Na2MgGeO4 (space group Pc, No. 7) | DFT-PBE | volume 13.9 Å³/atom
SrPt3Ga2 (space group P6/mmm, No. 191) | DFT-r2SCAN | volume 18.4 Å³/atom
MnCl3 (space group R-3m, No. 166) | r²SCAN+rVV10 | energy of formation -1.29 eV/atom
Be2Al2S5 (space group C2/c) | DFT-HSE06 | computed band gap 3.07 eV
K2Na3V5O10 (space group R-3m, No. 166) | DFT-r2SCAN | net moment 0.00 μB/atom
RbLi3Br4 (space group Pmn2_1, No. 31) | r²SCAN+rVV10 | computed band gap 4.89 eV
Yb2YF7 (space group C2/c) | r²SCANh | computed band gap 1.93 eV
B2 RuGa | DFT-PBE | volume 13.9 Å³/atom; vs observed: volume 13.64 Å³/atom (diffraction)